| Formula | Symmetry | Case | experimental value | Method | Volume [Å³/atom] |
|---|---|---|---|---|---|
| PtCuAgZn | P4mm | - | - | PET-MAD-S 1.6 (machine-learned potential) | 14.4 |
| TaRu3Ga2 | P4/mmm | - | - | PET-MAD-S 1.6 (machine-learned potential) | 14.4 |
| NbMoW | Imma | - | - | vdW-DF2 | 18.5 |
| CaZrN2 | R-3m | at 8 GPa | - | TM | 12.7 |
| Fe2CoPtNi2 | P4mm | -0.8% biaxial strain in the (110) plane | - | r2SCAN | 11.9 |
| Cs3Ag3P2 | R-3m | - | - | LDA | 29.2 |
| YLu2F3Br6 | C2/m | - | - | PET-OMAD-S+D3(BJ) (machine-learned potential) | 26.0 |
| MoFe2ScN | P4/mmm | - | - | r2SCAN | 12.9 |
| reidite (ZrSiO4) | - | - | volume 10.09 Å³/atom (diffraction) | PET-OMAD-S+D3(BJ) (machine-learned potential) | 9.6 |
| IrO2 | P42/mnm | +3% uniaxial strain along [001] | unstrained IrO2 (P42/mnm): volume 10.68 Å³/atom (diffraction) | PBEsol | 10.6 |
| LiAgAl2TeSe3 | Cm | - | - | BEEF-vdW | 26.1 |
| Sr2SeTe | R-3m | - | - | r2SCAN | 34.2 |